PuAl3 (R-3m): theory against experiment

Formation energy: calculated: r2SCAN -0.382 eV/atom | experiment: -180.7 kJ/mol, or -0.4683 eV/atom (formation enthalpy, 9-layer polytype, solution calorimetry)